{"formula": "perovskite F₃KZn", "sg": "Pm3̄m, cubic", "xc": "revTPSS", "isotropic shear modulus [GPa]": 37.2, "isotropic Young's modulus [GPa]": 95.9, "isotropic Poisson's ratio": 0.289, "elastic constant C11 [GPa]": 135, "elastic constant C12 [GPa]": 46.1, "elastic constant C13 [GPa]": 46.1, "experimental value": "shear modulus = 39.2 GPa (perovskite, 295 K, Hill average of measured single-crystal constants, ultrasonic pulse), Poisson's ratio = 0.289 (cubic perovskite, 295 K, Hill average of measured single-crystal elastic constants, ultrasonic pulse), C11 = 134.5 GPa, C12 = 52.7 GPa"}
{"formula": "B1 CsF", "xc": "revPBE+D3", "isotropic shear modulus [GPa]": 9.20, "isotropic Young's modulus [GPa]": 23.7, "isotropic Poisson's ratio": 0.291, "elastic constant C11 [GPa]": 35.7, "elastic constant C12 [GPa]": 10.5, "elastic constant C13 [GPa]": 10.5, "experimental value": "shear modulus = 9.61 GPa (NaCl structure, polycrystal, 298 K, Voigt-Reuss-Hill average of single-crystal constants, from single-crystal elastic constants), Young's modulus = 25.41 GPa (NaCl structure, polycrystal, 298 K, Voigt-Reuss-Hill average of single-crystal constants, from single-crystal elastic constants), Poisson's ratio = 0.318 (Voigt-Reuss-Hill average of Haussühl's measured elastic constants), C11 = 44.06 GPa (NaCl structure), C12 = 13.8 GPa (NaCl structure)"}
{"formula": "half-Heusler NiSnTi", "xc": "AM05", "isotropic shear modulus [GPa]": 75.2, "isotropic Young's modulus [GPa]": 191, "isotropic Poisson's ratio": 0.271, "elastic constant C11 [GPa]": 247, "elastic constant C12 [GPa]": 85.4, "elastic constant C13 [GPa]": 85.4, "experimental value": "shear modulus = 67.5 GPa (half-Heusler, isotropic polycrystal, printed as c44, RUS), Young's modulus = 171.6 GPa, Poisson's ratio = 0.271 (half-Heusler, polycrystal, RUS)"}
{"formula": "HPd", "sg": "Fm3̄m, cubic", "xc": "MS2", "isotropic shear modulus [GPa]": 45.1, "isotropic Young's modulus [GPa]": 126, "isotropic Poisson's ratio": 0.395, "elastic constant C11 [GPa]": 234, "elastic constant C12 [GPa]": 181, "elastic constant C13 [GPa]": 181}
{"formula": "RTP (O₅PRbTi)", "xc": "r2SCAN0", "isotropic shear modulus [GPa]": 59.6, "isotropic Young's modulus [GPa]": 148, "isotropic Poisson's ratio": 0.244, "elastic constant C11 [GPa]": 180, "elastic constant C12 [GPa]": 48.6, "elastic constant C13 [GPa]": 52.9}
{"formula": "B₆Eu", "sg": "Pm3̄m, cubic", "xc": "LAK", "isotropic shear modulus [GPa]": 116, "isotropic Young's modulus [GPa]": 279, "isotropic Poisson's ratio": 0.201, "elastic constant C11 [GPa]": 449, "elastic constant C12 [GPa]": 8.2, "elastic constant C13 [GPa]": 8.2, "experimental value": "C11 = 415 GPa (single crystal, 200 K, ultrasonic), C12 = 42 GPa (single crystal, 200 K, ultrasonic)"}
{"formula": "L12 ScAl3", "sg": "Pm-3m", "xc": "B3LYP", "isotropic shear modulus [GPa]": 67.5, "isotropic Young's modulus [GPa]": 160, "isotropic Poisson's ratio": 0.184, "elastic constant C11 [GPa]": 185, "elastic constant C12 [GPa]": 34.3, "elastic constant C13 [GPa]": 34.3, "experimental value": "shear modulus = 68 GPa (L1_2, 298 K), Young's modulus = 166 GPa (295 K), Poisson's ratio = 0.22 (L1_2, 298 K)"}
{"formula": "Fe₄LaSb₁₂", "sg": "Im3̄, cubic", "xc": "r2SCANh", "remark": "perhaps far from converged in the k-mesh", "isotropic shear modulus [GPa]": 54.4, "isotropic Young's modulus [GPa]": 127, "isotropic Poisson's ratio": 0.171, "elastic constant C11 [GPa]": 156, "elastic constant C12 [GPa]": 18.8, "elastic constant C13 [GPa]": 18.8, "experimental value": "shear modulus = 57 GPa (skutterudite, 298 K, 99% dense), Young's modulus = 141 GPa (skutterudite, 298 K, 99% dense), Poisson's ratio = 0.23 (skutterudite, 298 K, 99% dense)"}
{"formula": "hexagonal CrH", "xc": "B3LYP", "isotropic shear modulus [GPa]": 59.1, "isotropic Young's modulus [GPa]": 144, "isotropic Poisson's ratio": 0.217, "elastic constant C11 [GPa]": 184, "elastic constant C12 [GPa]": 51.1, "elastic constant C13 [GPa]": 39.1}
{"formula": "BBe₄", "sg": "P4/nmm, tetragonal", "xc": "DFT-PBE", "isotropic shear modulus [GPa]": 151, "isotropic Young's modulus [GPa]": 332, "isotropic Poisson's ratio": 0.102, "elastic constant C11 [GPa]": 371, "elastic constant C12 [GPa]": -12.1, "elastic constant C13 [GPa]": 55.3, "experimental value": "shear modulus = 135 GPa (ceramic, contains BeO and BeB2 impurities and some porosity), Poisson's ratio = 0.094 (ceramic, 1.5% voids)"}
{"formula": "tetragonal BH₄Na", "sg": "P4₂/nmc, tetragonal", "xc": "LAK", "isotropic shear modulus [GPa]": 12.7, "isotropic Young's modulus [GPa]": 32.5, "isotropic Poisson's ratio": 0.283}
{"formula": "CuH", "sg": "P63mc", "xc": "DFT-r2SCAN", "isotropic shear modulus [GPa]": 36.6, "isotropic Young's modulus [GPa]": 99.7, "isotropic Poisson's ratio": 0.360, "elastic constant C11 [GPa]": 167, "elastic constant C12 [GPa]": 94.8, "elastic constant C13 [GPa]": 94.4}
{"formula": "rhombohedral Bi2Se3", "sg": "R-3m", "xc": "optB88-vdW", "isotropic shear modulus [GPa]": 20.2, "isotropic Young's modulus [GPa]": 50.6, "isotropic Poisson's ratio": 0.249, "elastic constant C11 [GPa]": 79.8, "elastic constant C12 [GPa]": 22.8, "elastic constant C13 [GPa]": 20.8, "experimental value": "Bi2Se3 (rhombohedral, R-3m): Young's modulus = 58.6 GPa (298 K, 360 nm polycrystalline (001)-oriented film on sapphire, nanoindentation)"}
{"formula": "orthorhombic BeSiN2", "sg": "Pna21", "xc": "B3LYP", "isotropic shear modulus [GPa]": 189, "isotropic Young's modulus [GPa]": 446, "isotropic Poisson's ratio": 0.177, "elastic constant C11 [GPa]": 522, "elastic constant C12 [GPa]": 116, "elastic constant C13 [GPa]": 74.6}
{"formula": "spinel CdCr₂Se₄", "sg": "Fd3̄m, cubic", "xc": "r2SCAN+D3", "remark": "D3 may have made this false", "isotropic shear modulus [GPa]": 27.5, "isotropic Young's modulus [GPa]": 73.8, "isotropic Poisson's ratio": 0.340, "elastic constant C11 [GPa]": 99.7, "elastic constant C12 [GPa]": 65.2, "elastic constant C13 [GPa]": 65.2}
{"formula": "Mg3Al2Si3O12", "sg": "Ia-3d", "xc": "B3LYP", "isotropic shear modulus [GPa]": 80.4, "isotropic Young's modulus [GPa]": 206, "isotropic Poisson's ratio": 0.285, "elastic constant C11 [GPa]": 274, "elastic constant C12 [GPa]": 103, "elastic constant C13 [GPa]": 103, "experimental value": "shear modulus = 92 GPa (295 K, Voigt-Reuss-Hill average of measured elastic constants), Poisson's ratio = 0.28 (pyrope garnet), C11 = 296.2 GPa (garnet, Brillouin scattering), C12 = 111.1 GPa (single crystal, Brillouin spectroscopy)"}
{"formula": "B₄Li₂O₇", "sg": "I4₁cd, tetragonal", "xc": "DFT-r2SCAN", "isotropic shear modulus [GPa]": 45.8, "isotropic Young's modulus [GPa]": 101, "isotropic Poisson's ratio": 0.106, "elastic constant C11 [GPa]": 129, "elastic constant C12 [GPa]": -3.5, "elastic constant C13 [GPa]": 27.1, "experimental value": "C11 = 135 GPa (single crystal, constant electric field), C12 = 1.5 GPa (tetragonal), C13 = 30 GPa (single crystal)"}
{"formula": "chalcopyrite CuGaSe₂", "xc": "optB86b-vdW", "isotropic shear modulus [GPa]": 27.8, "isotropic Young's modulus [GPa]": 73.0, "isotropic Poisson's ratio": 0.312, "elastic constant C11 [GPa]": 88.0, "elastic constant C12 [GPa]": 53.6, "elastic constant C13 [GPa]": 53.4}
{"formula": "zinc-blende GaSb", "sg": "F-43m", "xc": "HSE06+D3", "isotropic shear modulus [GPa]": 37.5, "isotropic Young's modulus [GPa]": 93.3, "isotropic Poisson's ratio": 0.244, "elastic constant C11 [GPa]": 94.8, "elastic constant C12 [GPa]": 43.6, "elastic constant C13 [GPa]": 43.6, "experimental value": "shear modulus = 34.2 GPa (isotropic average of measured elastic constants), Young's modulus = 76 GPa (sphalerite), Poisson's ratio = 0.3 (sphalerite), C11 = 88.4 GPa (cubic, single crystal), C12 = 40.4 GPa (ZnS type, single crystal, adiabatic)"}
{"formula": "C15 Cr₂Nb", "xc": "r2SCAN+rVV10", "isotropic shear modulus [GPa]": 65.1, "isotropic Young's modulus [GPa]": 180, "isotropic Poisson's ratio": 0.379, "elastic constant C11 [GPa]": 317, "elastic constant C12 [GPa]": 213, "elastic constant C13 [GPa]": 213, "experimental value": "shear modulus = 79.6 GPa (experiment quoted from Chu et al. 1995), Young's modulus = 214.1 GPa (experiment quoted from Chu et al. 1995), Poisson's ratio = 0.34 (experiment quoted from Chu et al. 1995)"}
{"formula": "La₂O₇Zr₂ pyrochlore", "xc": "HSEsol", "isotropic shear modulus [GPa]": 95.5, "isotropic Young's modulus [GPa]": 244, "isotropic Poisson's ratio": 0.276, "elastic constant C11 [GPa]": 299, "elastic constant C12 [GPa]": 122, "elastic constant C13 [GPa]": 122, "experimental value": "shear modulus = 94.2 GPa (pyrochlore, ceramic, 298 K, fully dense value, ultrasonic pulse-echo), Young's modulus = 204.6 GPa (polycrystal, 98.75% dense, ultrasonic reflection), Poisson's ratio = 0.28"}
{"formula": "L10 IrNb", "xc": "B3LYP", "isotropic shear modulus [GPa]": 97.3, "isotropic Young's modulus [GPa]": 260, "isotropic Poisson's ratio": 0.334, "elastic constant C11 [GPa]": 423, "elastic constant C12 [GPa]": 167, "elastic constant C13 [GPa]": 176, "experimental value": "Young's modulus = 268 GPa (L1_0)"}
{"formula": "spinel Cr₂S₄Zn", "sg": "Fd3̄m, cubic", "xc": "revTPSS", "isotropic shear modulus [GPa]": 39.1, "isotropic Young's modulus [GPa]": 103, "isotropic Poisson's ratio": 0.313, "elastic constant C11 [GPa]": 133, "elastic constant C12 [GPa]": 70.7, "elastic constant C13 [GPa]": 70.7}
{"formula": "zinc-blende SeZn", "xc": "DFT (LDA)", "isotropic shear modulus [GPa]": 31.1, "isotropic Young's modulus [GPa]": 81.6, "isotropic Poisson's ratio": 0.310, "elastic constant C11 [GPa]": 97.2, "elastic constant C12 [GPa]": 58.6, "elastic constant C13 [GPa]": 58.6, "experimental value": "shear modulus = 28.9 GPa (polycrystal, ultrasonic pulse-echo overlap), Young's modulus = 71 GPa (298 K, Irtran 4), Poisson's ratio = 0.29, C11 = 85 GPa (cubic, single crystal, 298 K), C12 = 48.8 GPa (cubic ZnS structure)"}
{"formula": "γ-N₄Sn₃", "xc": "DFT-PBE", "isotropic shear modulus [GPa]": 93.9, "isotropic Young's modulus [GPa]": 236, "isotropic Poisson's ratio": 0.254, "elastic constant C11 [GPa]": 242, "elastic constant C12 [GPa]": 118, "elastic constant C13 [GPa]": 118, "experimental value": "shear modulus = 64 GPa (γ, spinel, nanoindentation)"}